{"compound": "AuAg2Sb", "space_group": "P3m1", "method": "PBE", "calculated energy gap [eV]": 0.00}
{"compound": "ZrMg2O4", "space_group": "Imma", "system": "uniaxial strain ε = +3% along [010]", "method": "HSE06@PBE", "calculated energy gap [eV]": 6.00}
{"compound": "Cu7NaO4", "space_group": "C2/m", "method": "PBEsol", "calculated energy gap [eV]": 0.87}
{"compound": "pyrite-type CdS2", "space_group": "Pa-3", "method": "PBEsol", "calculated energy gap [eV]": 1.10}
{"compound": "Hf2ZrSe4Te2", "space_group": "P3m1", "method": "PBEsol", "calculated energy gap [eV]": 0.00}
{"compound": "Al7GaN8", "space_group": "P3m1", "system": "-1.5% biaxial strain parallel to (0001)", "method": "HSE06@PBE", "calculated energy gap [eV]": 4.75}
{"compound": "α-SnO", "space_group": "P4/nmm", "experimental value": "band gap = 0.7 eV (indirect, approximate)", "method": "optB86b-vdW", "remark": "doubtful: the gap is so narrow that the bands may be crossed or inverted", "calculated energy gap [eV]": 0.06}
{"compound": "PtTiZr2Si4", "space_group": "Pm", "system": "+2% biaxial strain parallel to (100)", "method": "PBEsol", "calculated energy gap [eV]": 0.00}
{"compound": "Ti2PbBaO6", "space_group": "Pm", "method": "PBE", "calculated energy gap [eV]": 1.95}
{"compound": "Mg2SiGeO6", "space_group": "Cm", "method": "PBEsol", "calculated energy gap [eV]": 3.39}
{"compound": "SnPb2SeTe2", "space_group": "P3m1", "method": "rev-vdW-DF2", "calculated energy gap [eV]": 0.36}
{"compound": "ZrPtSe2Te2", "system": "sheet", "method": "HSEsol", "remark": "doubtful: the step to a band edge, which was taken from another method's bands, may not hold here", "calculated energy gap [eV]": 0.25}
{"compound": "Sn2Ge5Si", "space_group": "R3m", "method": "PBEsol", "calculated energy gap [eV]": 0.00}
{"compound": "RbTlH2", "space_group": "P4/mmm", "method": "HSE06", "calculated energy gap [eV]": 0.55}
{"compound": "InAuLi2", "space_group": "F-43m", "system": "under 5 GPa pressure", "method": "PBE", "calculated energy gap [eV]": 0.00}
{"compound": "YPaO4", "space_group": "I41/amd", "system": "+4.5% biaxial strain in the (001) plane, other dimensions held", "method": "HSE06", "calculated energy gap [eV]": 4.04}
{"compound": "GeSi3O8", "space_group": "Fmm2", "system": "under 6 GPa pressure", "method": "HSE06@PBE", "calculated energy gap [eV]": 6.88}
{"compound": "AlGaInAs3", "space_group": "Imm2", "method": "GW (G0W0@PBE)", "calculated energy gap [eV]": 0.97}
{"compound": "SnRe3S6Se2", "space_group": "Pm", "method": "PBE+D3(BJ)", "calculated energy gap [eV]": 0.00}
{"compound": "W3Ti3C5", "space_group": "Cm", "system": "+2.4% biaxial strain parallel to (001)", "method": "r2SCAN", "calculated energy gap [eV]": 0.00}
{"compound": "gallium nitride", "system": "constrained to the AlN lattice", "experimental value": "unstrained GaN (P63mc): band gap = 3.4 eV (bulk)", "method": "GW (G0W0@PBE)", "calculated energy gap [eV]": 3.44}
{"compound": "Cd3S2Se", "space_group": "Imm2", "method": "HSEsol", "calculated energy gap [eV]": 1.73}
{"compound": "In2GaP3", "space_group": "I-4m2", "system": "-3% biaxial strain in the (001) plane", "method": "HSE06@PBE", "calculated energy gap [eV]": 1.67}
{"compound": "GeHf3O8", "space_group": "Immm", "method": "HSE06", "calculated energy gap [eV]": 3.93}
{"compound": "GeSn", "space_group": "Fm-3m", "method": "PBEsol", "calculated energy gap [eV]": 0.00}
{"compound": "Ga3P2As", "space_group": "P3m1", "method": "GW (G0W0@PBE)", "calculated energy gap [eV]": 1.78}
{"compound": "NbCrC2", "space_group": "R-3m", "method": "revPBE", "calculated energy gap [eV]": 0.00}
{"compound": "CPb3", "space_group": "P-4m2", "system": "+3% biaxial strain in the (001) plane, other dimensions held", "method": "PBE", "calculated energy gap [eV]": 0.00}
{"compound": "MgZn2O3", "space_group": "I-4m2", "system": "+1% biaxial strain in the (100) plane, other dimensions held", "experimental value": "MgZn2O3 (alloy, P63mc): band gap = 3.99 eV (film, optical transmission)", "method": "HSE06@PBE", "calculated energy gap [eV]": 3.16}
{"compound": "rhombohedral Sb", "space_group": "R-3m", "system": "started as R-3m", "experimental value": "Sb (amorphous): band gap = 0.1 eV", "method": "PBE", "calculated energy gap [eV]": 0.00}
{"compound": "ZnHgSSe", "space_group": "R3m", "system": "uniaxial strain ε = +1% along [0001]", "method": "PBEsol", "remark": "doubtful: the gap is so narrow that the bands may be crossed or inverted", "calculated energy gap [eV]": 0.14}
{"compound": "cadmium titanate", "space_group": "R3c", "system": "constrained to the MnTiO3 lattice", "experimental value": "unstrained CdTiO3 (phase not stated): band gap = 2.8 eV", "method": "PBE", "calculated energy gap [eV]": 2.52}